| crystal | space group | case | experiment | theory | result |
|---|---|---|---|---|---|
| GaAl4N5 | R3m | at 8 GPa | - | r²SCAN | a-axis length 3.071 angstrom; lattice parameter c 37.62 angstrom; ρ 4.016 g/cm^3; nearest-neighbor distance averaged over all atoms 1.871 angstrom; distance from gallium to the closest atom in its first coordination shell 1.904 angstrom; d_max from Ga to its first coordination shell 1.935 angstrom |
| TeOSe | P2_1/m | - | - | r2SCAN+D3(BJ) | a-axis length 4.285 angstrom; cell length b 3.700 angstrom; lattice parameter c 7.881 angstrom; ρ 5.953 g/cm^3; nearest-neighbor distance averaged over all atoms 2.163 angstrom; mean interatomic distance between selenium and its 2 nearest neighbouring atoms 2.635 angstrom |
| Ga5As4Sb | Cm | - | - | r²SCAN | a-axis length 13.50 angstrom; cell length b 4.078 angstrom; lattice parameter c 9.974 angstrom; ρ 5.353 g/cm^3; nearest-neighbor distance averaged over all atoms 2.470 angstrom; angle β between the conventional lattice vectors a and c 119.6 ° |
| In4P3As | P3m1 | +2.4% uniaxial strain along [0001] | - | HSE | a-axis length 4.181 angstrom; lattice parameter c 14.12 angstrom; ρ 4.870 g/cm^3; nearest-neighbor distance averaged over all atoms 2.579 angstrom; distance from phosphorus to the closest atom in its first coordination shell 2.571 angstrom; d_max from P to its first coordination shell 2.597 angstrom |
| Sr2AgP | R-3m | - | - | r²SCAN | a-axis length 4.512 angstrom; lattice parameter c 22.50 angstrom; ρ 3.946 g/cm^3; nearest-neighbor distance averaged over all atoms 3.122 angstrom |
| Bi3AsSe3Te3 | R3m | - | - | r2SCAN+D3(BJ) | a-axis length 4.180 angstrom; lattice parameter c 59.74 angstrom; ρ 7.282 g/cm^3; nearest-neighbor distance averaged over all atoms 2.927 angstrom |
| V2Al | Cmcm | at 3 GPa | - | r²SCAN | a-axis length 4.228 angstrom; cell length b 9.322 angstrom; lattice parameter c 4.139 angstrom; ρ 5.247 g/cm^3; nearest-neighbor distance averaged over all atoms 2.543 angstrom; distance from vanadium to the closest atom in its first coordination shell 2.525 angstrom |
| B2PAs | P-4m2 | - | - | r²SCAN | a-axis length 3.293 angstrom; lattice parameter c 4.662 angstrom; ρ 4.188 g/cm^3; nearest-neighbor distance averaged over all atoms 2.001 angstrom; distance from boron to the closest atom in its first coordination shell 1.984 angstrom; d_max from B to its first coordination shell 2.051 angstrom |
| AlGaNP | P1 | +2.25% uniaxial strain along [100] | - | r²SCAN | a-axis length 6.163 angstrom; cell length b 6.034 angstrom; lattice parameter c 6.163 angstrom; ρ 3.808 g/cm^3; nearest-neighbor distance averaged over all atoms 2.051 angstrom; distance from phosphorus to the closest atom in its first coordination shell 2.250 angstrom |
| Ti6InBi | P-6m2 | - | - | r²SCAN | a-axis length 5.930 angstrom; lattice parameter c 4.794 angstrom; ρ 6.949 g/cm^3; nearest-neighbor distance averaged over all atoms 2.911 angstrom |
| MgCd2Se2Te | Cm | - | - | HSE | a-axis length 7.644 angstrom; cell length b 4.416 angstrom; lattice parameter c 10.79 angstrom; ρ 4.873 g/cm^3; nearest-neighbor distance averaged over all atoms 2.649 angstrom; mean interatomic distance between cadmium and its 4 nearest neighbouring atoms 2.701 angstrom |
| K2YBiS4 | P2/m | - | - | r²SCAN | a-axis length 7.112 angstrom; cell length b 4.082 angstrom; lattice parameter c 7.694 angstrom; ρ 3.937 g/cm^3; nearest-neighbor distance averaged over all atoms 2.888 angstrom; angle β between the conventional lattice vectors a and c 107.7 ° |
| ZrSeHCl | R3m | - | - | r2SCAN+D3(BJ) | a-axis length 3.542 angstrom; lattice parameter c 19.82 angstrom; ρ 4.781 g/cm^3; nearest-neighbor distance averaged over all atoms 2.361 angstrom; mean interatomic distance between selenium and its 6 nearest neighbouring atoms 2.705 angstrom |
| ScAuGe | F-43m | - | - | r²SCAN | a-axis length 6.238 angstrom; ρ 8.605 g/cm^3; nearest-neighbor distance averaged over all atoms 2.701 angstrom; distance from scandium to the closest atom in its first coordination shell 2.701 angstrom; d_max from Sc to its first coordination shell 2.701 angstrom |
| RbLi2InBr5Cl | P1 | at 2 GPa | - | r²SCAN | a-axis length 6.549 angstrom; cell length b 6.603 angstrom; lattice parameter c 8.379 angstrom; ρ 3.752 g/cm^3; nearest-neighbor distance averaged over all atoms 2.630 angstrom; distance from rubidium to the closest atom in its first coordination shell 3.084 angstrom |
| LiNbO3-type magnesium metasilicate | - | at 4.5 GPa | MgSiO3 (enstatite, Pbca) at ambient pressure: density = 3.19 g/cm³ (initial density before shock) | r²SCAN | a-axis length 4.800 angstrom; lattice parameter c 12.34 angstrom; ρ 4.062 g/cm^3; nearest-neighbor distance averaged over all atoms 1.796 angstrom; distance from silicon to the closest atom in its first coordination shell 1.749 angstrom; d_max from Si to its first coordination shell 1.844 angstrom |
| bismuth oxytelluride (Bi2O2Te) | I4/mmm | +2% uniaxial strain along [001] | unstrained Bi2O2Te (tetragonal layered, I4/mmm): a = 3.98, c = 12.7 Å | r²SCAN | a-axis length 3.972 angstrom; lattice parameter c 13.05 angstrom; ρ 9.317 g/cm^3; nearest-neighbor distance averaged over all atoms 2.566 angstrom; distance from bismuth to the closest atom in its first coordination shell 2.342 angstrom; d_max from Bi to its first coordination shell 2.342 angstrom |
| HgGaAlS3Se | P1 | - | - | r²SCAN | a-axis length 5.621 angstrom; cell length b 5.681 angstrom; lattice parameter c 6.478 angstrom; ρ 4.744 g/cm^3; nearest-neighbor distance averaged over all atoms 2.329 angstrom; distance from mercury to the closest atom in its first coordination shell 2.566 angstrom |
| LaZn2 | P6/mmm | - | - | r²SCAN | a-axis length 4.615 angstrom; lattice parameter c 3.693 angstrom; ρ 6.574 g/cm^3; nearest-neighbor distance averaged over all atoms 2.857 angstrom; mean interatomic distance between zinc and its 3 nearest neighbouring atoms 2.665 angstrom |
| HgBe4S5 | I-4m2 | -1% uniaxial strain along [110] | - | r²SCAN | a-axis length 3.520 angstrom; lattice parameter c 26.27 angstrom; ρ 4.050 g/cm^3; nearest-neighbor distance averaged over all atoms 2.159 angstrom; distance from beryllium to the closest atom in its first coordination shell 2.105 angstrom; d_max from Be to its first coordination shell 2.133 angstrom |
| Mo2STe3 | P-3m1 | -2% biaxial strain in the (0001) plane | - | r2SCAN+rVV10 | a-axis length 3.375 angstrom; lattice parameter c 27.86 angstrom; ρ 7.330 g/cm^3; nearest-neighbor distance averaged over all atoms 2.610 angstrom; distance from sulfur to the closest atom in its first coordination shell 2.436 angstrom; d_max from S to its first coordination shell 2.436 angstrom |
| SnGe3C2 | Cm | at 4 GPa | - | r²SCAN | a-axis length 11.84 angstrom; cell length b 3.288 angstrom; lattice parameter c 5.328 angstrom; ρ 6.290 g/cm^3; nearest-neighbor distance averaged over all atoms 1.888 angstrom; distance from germanium to the closest atom in its first coordination shell 2.001 angstrom |
| CdHgSe2 | Pmn21 | - | - | r²SCAN | a-axis length 4.360 angstrom; cell length b 8.705 angstrom; lattice parameter c 6.153 angstrom; ρ 6.697 g/cm^3; nearest-neighbor distance averaged over all atoms 2.661 angstrom |
| LiAgGa2S4 | I-42m | - | - | HSE | a-axis length 5.283 angstrom; lattice parameter c 11.89 angstrom; ρ 3.828 g/cm^3; nearest-neighbor distance averaged over all atoms 2.345 angstrom; distance from silver to the closest atom in its first coordination shell 2.540 angstrom; d_max from Ag to its first coordination shell 2.540 angstrom |